How well do first-principles methods describe β-PbF2?

### Transverse speed of sound
| source | value | notes |
|---|---|---|
| PBEsol | 1.74 km/s | calculated |
| AM05 | 1.74 km/s | calculated |
| r²SCAN | 1.77 km/s | calculated |
| BEEF-vdW | 1.73 km/s | calculated |
| revPBE | 1.7 km/s | calculated |
| PBE+D3 | 1.73 km/s | calculated |
| rev-vdW-DF2 | 1.72 km/s | calculated |
| PBE | 1.736 km/s | calculated |
| PET-OMAD-S (machine-learned potential) | 1.551 km/s | calculated |
| PET-MAD-S 1.6 (machine-learned potential) | 1.796 km/s | calculated |
| MS2 | 1.73 km/s | calculated |
| OFR2 | 1.71 km/s | calculated |
| revPBE+D3 | 1.71 km/s | calculated |
| LDA | 1.747 km/s | calculated |
| experiment | 1.72 km/s | fluorite, polycrystal |
| experiment | 1.717 km/s | fluorite, 300 K, Hill average of single-crystal elastic constants, ultrasonic pulse |

### Thermal expansion at 300 K
| source | value | notes |
|---|---|---|
| PBEsol | 25.8 10⁻⁶/K | calculated |
| PET-OMAD-S (machine-learned potential) | 34.6 10⁻⁶/K | calculated |
| r²SCAN | 24.82 10⁻⁶/K | calculated |
| PBE | 32.79 10⁻⁶/K | calculated |
| experiment | 25.4 10⁻⁶/K | 295 K, X-ray diffraction |
| experiment | 29 10⁻⁶/K | cubic, single crystal |
| experiment | 28.5 10⁻⁶/K | 300 K |

### C11
| source | value | notes |
|---|---|---|
| r²SCAN | 113.3 GPa | calculated |
| vdW-DF-cx | 108 GPa | calculated |
| BLYP | 98.4 GPa | calculated |
| LAK | 109 GPa | calculated |
| HSE06 | 110 GPa | calculated |
| revPBE | 95 GPa | calculated |
| LDA | 123.7 GPa | calculated |
| PBE0 | 110 GPa | calculated |
| rev-vdW-DF2 | 106 GPa | calculated |
| SCAN | 117 GPa | calculated |
| PBE | 103.3 GPa | calculated |
| optB86b-vdW | 107 GPa | calculated |
| r²SCAN+rVV10 | 116 GPa | calculated |
| revTPSS | 108 GPa | calculated |
| experiment | 88.8 GPa | cubic, single crystal, 300 K |
| experiment | 91 GPa | cubic |
| experiment | 93.4 GPa | CaF2 type, single crystal, 298 K |
| experiment | 96.08 GPa | single crystal, single-crystal elastic measurement |

### Formation energy
| source | value | notes |
|---|---|---|
| LDA | -2.506 eV/atom | calculated |
| r²SCAN | -2.557 eV/atom | calculated |
| HSE06 | -2.395 eV/atom | calculated |
| B3LYP | -2.565 eV/atom | calculated |
| PBE0 | -2.418 eV/atom | calculated |
| r²SCAN+D3 | -2.565 eV/atom | calculated |
| BLYP | -2.489 eV/atom | calculated |
| vdW-DF2 | -2.663 eV/atom | calculated |
| PBEsol | -2.362 eV/atom | calculated |
| r²SCAN+rVV10 | -2.578 eV/atom | calculated |
| optB86b-vdW | -2.457 eV/atom | calculated |
| r²SCAN, corrected for spin-orbit coupling | -2.428 eV/atom | calculated |
| SevenNet-0 (machine-learned potential) | -2.369 eV/atom | calculated |
| BEEF-vdW | -2.518 eV/atom | calculated |
| experiment | -675.99 kJ/mol, or -2.3354 eV/atom | formation enthalpy, beta, 298.15 K |

### Young's modulus
| source | value | notes |
|---|---|---|
| rev-vdW-DF2 | 61.8 GPa | calculated |
| vdW-DF2 | 58.9 GPa | calculated |
| PBE0 | 67.4 GPa | calculated |
| r²SCANh | 68.6 GPa | calculated |
| OFR2 | 63.5 GPa | calculated |
| r²SCAN+rVV10 | 67 GPa | calculated |
| PET-MAD-S 1.6 (machine-learned potential) | 67.96 GPa | calculated |
| LAK | 64.7 GPa | calculated |
| r²SCAN | 67 GPa | calculated |
| rVV10 | 61.3 GPa | calculated |
| HSE06 | 66.9 GPa | calculated |
| PBEsol | 65.56 GPa | calculated |
| PBE | 61.44 GPa | calculated |
| LDA | 69.34 GPa | calculated |
| experiment | 60.6 GPa | β |

### Grüneisen parameter at 300 K
| source | value | notes |
|---|---|---|
| PET-OMAD-S (machine-learned potential) | 3.127 | calculated |
| PBEsol | 2.574 | calculated |
| r²SCAN | 2.58 | calculated |
| PBE | 3.024 | calculated |
| experiment | 2.08 | fluorite, thermal expansion data |